DFT results

According to DFT-PBE, HfZr2CN2 in P3m1, no. 156 (-1% biaxial strain parallel to (11-20)) has a density of states within about 0.2 eV of the Fermi level of 0.292 states/eV per atom, an energy relative to the unstrained cell of 4.093 meV/atom and a mean in-plane stress, positive in tension of -5.287 GPa.
According to DFT-PBE, ordered InP0.5As0.5 in P-4m2, no. 115 has a formation energy of -0.23 eV/atom.
At the MACE-MPA-0 (machine-learned potential) level, Cd7S5Se2 in R3m (-4.5% biaxial strain in the (0001) plane, other dimensions held) shows an energy relative to the unstrained cell of 41.30 meV/atom and a mean in-plane stress, positive in tension of -5.892 GPa.
At the GFN1-xTB (tight binding) level, BC8 Sn (-1% axial strain in the [001] direction) shows a volume of 29.9 Å³/atom. In experiments on unstrained Sn (I41/amd), the volume is 27.06 Å³/atom (298 K, diffraction).
According to MACE-MPA-0 (machine-learned potential), a sheet of Ga2STe2 (remark: without LO-TO splitting) has a highest zone-center phonon frequency of 251 cm-1.
At the rev-vdW-DF2 level, GeBr4 in P21/c, no. 14 (at p = 1 GPa) (remark: doubtful) shows a hole mass (harmonic mean over directions) of 1.795 m_e.
According to AM05, RbLaTi2S6 in P4/mmm (remark: doubtful: it includes the strain energy of another functional's geometry) has a formation energy of -1.39 eV/atom.
At the DFT-PBE level, a freestanding sheet of ordered Hf0.5Ti0.5Se2 (uniaxial Δa/a_0 = +2%, with a the shortest lattice vector) (remark: doubtful) shows a density of states within about 0.2 eV of the Fermi level of 0.119 states/eV per atom.
According to PET-OMat-S (machine-learned potential), KNi2In9 in P6/mmm, no. 191 (-2% biaxial strain parallel to (11-20)) has an energy relative to the unstrained cell of 4.103 meV/atom and a mean in-plane stress, positive in tension of -1.359 GPa.
At the DFT-PBEsol level, ordered CoGe0.25Si0.75 in R3, no. 146 (-1% axial strain in the [11-20] direction) shows a calculated band gap of 0.00 eV.
At the r²SCAN+D3(BJ) level, WTiSe2Te2 in P-6m2, no. 187 shows a formation energy of -0.57 eV/atom.
At the SevenNet-0 (machine-learned potential) level, GeZr3O8 in Pmm2, no. 25 shows a volume of 11.6 Å³/atom. Experiment gives GeZr3O8 (I-42m) a volume of 10.91 Å³/atom (diffraction).
At the PET-OMat-S (machine-learned potential) level, Al3PSb2 in P3m1, no. 156 (using the Al3AsSb2 cell parameters) shows a bulk modulus of 47 GPa.
According to DFT-PBEsol, In3PAsSb in Cm, no. 8 (+1.2% biaxial strain parallel to (100)) has a volume of 29.4 Å³/atom.
According to SevenNet-l3i5 (machine-learned potential), ordered Mg0.5Cd0.5Te in P-4m2, no. 115 (+2.4% axial strain in the [001] direction) has a lowest optical phonon at the zone centre (negative if imaginary) of 37.31 cm⁻¹.
At the rev-vdW-DF2 level, ordered Sn0.5Ge0.5S0.25Se0.5Te0.25 in Pm, no. 6 (at p = 4.5 GPa) shows a volume of 23.5 Å³/atom.
According to EAM (force field), AgMo3 in P4/mmm, no. 123 (remark: doubtful: it relaxed to a cell whose proportions differ from the given one's by over 8%) has a lowest optical phonon at the zone centre (negative if imaginary) of 137.0 cm⁻¹.
According to GW (G₀W₀@PBE), cubic perovskite LaScO3 in Pm-3m, no. 221 has a calculated band gap of 3.54 eV. In the lab, LaScO3 (Pnma) shows a band gap of 6.0 eV (onset of optical conductivity).
According to DFT (LDA), MgZn2O3 in Cmc21, no. 36 has a mean electron effective mass of 0.23 m_e.
According to MACE-MPA-0 (machine-learned potential), ordered Hf0.25Ti0.75Si in Pmn21, no. 31 (ordered Pmn21 structure with 20% unlike-atom pairs) has a formation energy of -0.78 eV/atom.
According to DFT-PBE, Ho2Mn3B6 in Cmmm, no. 65 has a volume of 10.8 Å³/atom.
At the DFT-PBEsol level, a freestanding sheet of Hf2ZrSnSe8 (under an in-plane biaxial strain of -0.5%) shows a mean distance to the nearest neighbour of 2.664 Å, a height between the outermost atoms of 3.194 Å, a shortest distance from Zr to its first shell of neighbours of 2.678 Å and a longest distance from Zr to its first shell of neighbours of 2.680 Å.
At the MACE-MPA-0 (machine-learned potential) level, V2HF in P-4m2, no. 115 (remark: doubtful: it relaxed to a cell whose proportions differ from the given one's by over 8%) shows a lowest optical phonon at the zone centre (negative if imaginary) of 124.6 cm⁻¹.
According to PET-OMat-S (machine-learned potential), BiSb in P63/mmc, no. 194 has an energy relative to the P2/m structure of 104.8 meV/atom.
At the DFT-PBEsol level, ThGa2 in P6/mmm, no. 191 ((0001) biaxial strain, ε_∥ = +1.5%, ε_⊥ = 0) shows a mean distance to the nearest neighbour of 2.729 Å, a shortest distance from Ga to its first shell of neighbours of 2.473 Å and a longest distance from Ga to its first shell of neighbours of 2.473 Å.
According to GFN1-xTB (tight binding), Mo3VS8 in Imm2 (+1.5% uniaxial strain along [001]) (remark: doubtful: it relaxed to a cell whose proportions differ from the given one's by over 8%) has a density of states within about 0.4 eV of the Fermi level of 0.469 states/eV per atom, an energy relative to the unstrained cell of 1.427 meV/atom and a uniaxial stress, positive in tension of 1.707 GPa.
At the PET-OMat-S (machine-learned potential) level, Ni2InSb in Pmma (-2% uniaxial strain along [001]) shows an energy relative to the unstrained cell of 1.749 meV/atom and a uniaxial stress, positive in tension of -1.580 GPa.
According to CHGNet 0.3.0+D3(BJ) (machine-learned potential), wurtzite CdS in P63mc (+1% biaxial strain in the (0001) plane) has an energy relative to the unstrained cell of 1.610 meV/atom and a mean in-plane stress, positive in tension of 0.904 GPa.
According to DFT-PBEsol, CdF2 in P6222, no. 180 has a volume of 31.6 Å³/atom. Experimentally, CdF2 (Fm-3m) has a volume of 13.03 Å³/atom (diffraction).
At the DFT-PBE level, LiLaAg2 in P4/mmm, no. 123 shows an elastic Debye temperature of 180.9 K.
At the DFT (LDA) level, SnSi3Ge4 in P-43m (remark: without LO-TO splitting) shows a highest zone-center phonon frequency of 394 cm-1.
At the DFT-PBEsol level, LiLaVAs2 in Pmmm, no. 47 (ferromagnetic) shows a formation energy of -0.70 eV/atom.